Within RPBE, Cu3V2Sb4 [P6_3/mmc, hexagonal] (-2.25% uniaxial strain along [1-100]) is found to have a mean atomic volume of 19.5 Å^3/atom. Measurements on Ru2Si3 (P-4c2) find a volume of 13.47 Å³/atom (diffraction). Within PET-MAD-S 1.6 (machine-learned potential), tetragonal Ru2Si3 [P-4c2, tetragonal] is found to have a mean atomic volume of 13.8 Å^3/atom. In experiments on WSe2 (P63/mmc), the volume is 20.15 Å³/atom (diffraction). 2H-WSe2 [P63/mmc] was studied in PBE+D3(BJ), where its mean atomic volume equals 19.9 Å^3/atom. PbSrHf2O6 [Amm2] was studied in r²SCAN, where its mean atomic volume equals 14.2 Å^3/atom. Measurements on PbTiO3 (P4mm) find a volume of 12.62 Å³/atom (298 K, diffraction). Within r²SCAN, tetragonal PbTiO3 [P4mm] is found to have a mean atomic volume of 13.1 Å^3/atom. RuNi3Cu2Al4 [P3m1, trigonal] was studied in PBE, where its mean atomic volume equals 14.0 Å^3/atom. ordered Si0.375Ge0.625 [P-43m, cubic] was studied in optB88-vdW, where its mean atomic volume equals 22.7 Å^3/atom. Within PBEsol, Pb3CdSeTe3 [Amm2] is found to have a mean atomic volume of 31.5 Å^3/atom.